Computed values

When Ga5AlN4Sb2 (space group Pmm2) is calculated with HSE, the density of states within about 0.4 eV of the Fermi energy is 0.119 states/eV per atom.
We ran PET-OMAD-S (machine-learned potential) on CoIrNb (space group No. 194) (remark: without LO-TO splitting) and found that its top zone-centre optical mode is 252 cm⁻¹.
We ran MACE-MPA-0 (machine-learned potential) on B₂NiRe (space group No. 38) (remark: doubtful: it relaxed to a cell whose proportions differ from the given one's by over 8%) and found that its lowest ω_opt(Γ) (< 0 if imaginary) is 103.4 cm⁻¹.
We ran PET-OMat-S (machine-learned potential) on Ca2NCl (space group P63/mmc) and found that its average lattice thermal conductivity at 300 K is 5.979 W/m-K, its κL perpendicular to c at 300 K is 7.547 W/m-K, its lattice thermal conductivity in the c direction at 300 K is 2.843 W/m-K and its mean phonon thermal conductivity κph at 300 K, excluding phonon-isotope scattering is 6.171 W/m-K.
We ran r²SCAN on Ag₂CaCd₂ (space group No. 139) and found that its crystal density is 6.818 g/cc, its mean nearest-neighbor separation is 2.891 Å, its unit cell dimension a is 4.315 Å, its lattice constant c is 12.57 Å and its mean distance between the cadmium site and the 9 closest atoms is 3.034 Å.
When BiInSe₃ (space group No. 160) is calculated with RPA@r2SCAN, the E_form is -0.52 eV/atom.
We ran r²SCAN on ordered In₀.₂₅Al₀.₇₅N (space group No. 6) (lattice parameters set to GaAl₃N₄ values) and found that its calculated band-gap energy is 3.05 eV.
We ran r²SCAN on CaCdSi (space group No. 194) and found that its V/N is 23.5 Å3/atom.
When L12 Pt₃Sn (space group No. 221) ((001) biaxial strain, ε∥ = +2%, ε⊥ = 0) is calculated with GGA-PBEsol, the density of states within about 0.2 eV of the Fermi energy is 0.316 states/eV per atom, the mean carrier speed at the Fermi energy is 3.002 10⁵ m/s, the E_strain is 18.65 meV per atom and the direction-averaged in-plane stress σip (positive for tension) is 8.747 GPa.
When ThOHI (space group R-3m) is calculated with rVV10, the E_form is -2.31 eV/atom.
When NNbO₂Sr (space group No. 108) is calculated with r2SCAN0, the calculated Eg (direct) is 3.970 eV. As measured, NNbO2Sr (perovskite, I4/mcm) has a band gap of 1.8 eV (powder, UV-vis diffuse reflectance spectroscopy).
We ran GGA-PBEsol on AsCaSY (space group No. 160) (remark: doubtful: the gap is so narrow that the bands may be crossed or inverted) and found that its calculated band-gap energy is 0.13 eV.
When OSSr₂ (space group No. 166) (lattice parameters set to Ba₂OS values) is calculated with DFT-LDA, the calculated Eg (direct) is 2.033 eV.
When As₂Sc₃ (space group No. 166) is calculated with HSE, the V/N is 22.8 Å3/atom. When As2Sc3 (Pnma) is measured, the volume is 20.49 Å³/atom (diffraction).
When F₃InV (space group No. 221) (-3% (111) biaxial strain) is calculated with PBEsol+U, the V/N is 14.2 Å3/atom.
We ran SevenNet-0 (machine-learned potential) on VAg2 (space group P6/mmm) (remark: not the ground state) and found that its stiffness matrix element C44 is 14.26 GPa, its Poisson's ratio from the Hill-averaged bulk and shear moduli is 0.365, its aggregate compressional wave velocity VP is 4.421 km s⁻¹, its speed of sound (shear waves, polycrystal) is 2.037 km s⁻¹ and its Debye temperature from elastic constants is 267.0 K.
When ordered PtIn₀.₂Al₀.₈ (space group No. 123) (lattice parameters set to Rh₅InAl₄ values) is calculated with r2SCAN+SOC, the density of states within about 0.2 eV of the Fermi energy is 0.307 states/eV per atom.
When F₃LiPb (space group No. 160) is calculated with HSE, the calculated Eg (direct) is 5.595 eV.
We ran rVV10 on Ca₂GeI₆ (space group No. 166) (remark: without LO-TO splitting) and found that its top zone-centre optical mode is 229 cm⁻¹.
When AgGaMn₂Se₄ (space group No. 121) is calculated with HSE (remark: not the ground state), the V/N is 25.6 Å3/atom.
We ran MS-B86bl on AgAlZr₂ (space group No. 123) (+0.5% [110] uniaxial strain) and found that its mean carrier speed at the Fermi energy is 3.605 10⁵ m/s, its E_strain is 0.101 meV per atom and its applied uniaxial stress (σ > 0 for tension) is 0.525 GPa.
When In₄S₂Se₃ (space group No. 12) is calculated with r2SCAN+D3(BJ), the V/N is 24.3 Å3/atom.
When Al₃AsNP (space group No. 156) (under 8 GPa pressure) is calculated with GGA-PBEsol, the lowest ω_opt(Γ) (< 0 if imaginary) is 58.04 cm⁻¹.
We ran HSE06+D3(BJ) on Te₂Zr₃ (space group No. 139) and found that its V/N is 23.2 Å3/atom.